PET-MAD-S 1.6+D3(BJ) (machine-learned potential) gives Ga2AlN3 (P3m1) a volume of 11.0 Å³ per atom. DFT (LDA) gives RbCdCl2Br (P4/mmm) a volume of 28.4 Å³ per atom. optB88-vdW predicts that LaRhP (I4_1md) (-1.6% axial strain in the [110] direction) has a volume of 20.9 Å³ per atom. DFT-r2SCAN predicts that Sn5PbS2Se4 (C2/m) has a volume of 26.6 Å³ per atom. MACE-MPA-0 (machine-learned potential) gives ordered Cd0.75Zn0.25S (Pmm2) a volume of 24.6 Å³ per atom. DFT-HSE06 gives RbCsI2Se6 (Pm) a volume of 39.6 Å³ per atom. DFT-PBEsol gives IrPTe (Pca2_1) a volume of 18.3 Å³ per atom. SevenNet-0 (machine-learned potential) predicts that Ti2W (I4/mmm) has a volume of 16.1 Å³ per atom. Experimentally, Ni3Sn (Fm-3m) has a volume of 13.37 Å³/atom (diffraction). HISS predicts that Ni3Sn (I4/mmm) has a volume of 12.3 Å³ per atom. DFT-PBEsol gives beta-HfMo2O8 (C2/c) a volume of 12.8 Å³ per atom. When WC (P-6m2) is measured, the volume is 10.32 Å³/atom (diffraction). SCAN gives hexagonal tungsten monocarbide (P-6m2) a volume of 10.3 Å³ per atom. DFT-PBEsol gives Al6P5As (P-4m2) (+0.8% axial strain in the [001] direction) a volume of 20.9 Å³ per atom. DFT-r2SCAN gives CuAl3 (P2_1/m) a volume of 14.6 Å³ per atom. DFT (LDA) predicts that ordered FeSn0.5Ge0.5 (P4/mmm) has a volume of 12.9 Å³ per atom. HISS+SOC predicts that ordered CdSe0.25Te0.75 (I-42m) has a volume of 33.1 Å³ per atom. DFT-PBEsol gives Hf3NbPd2 (P4mm) a volume of 18.4 Å³ per atom.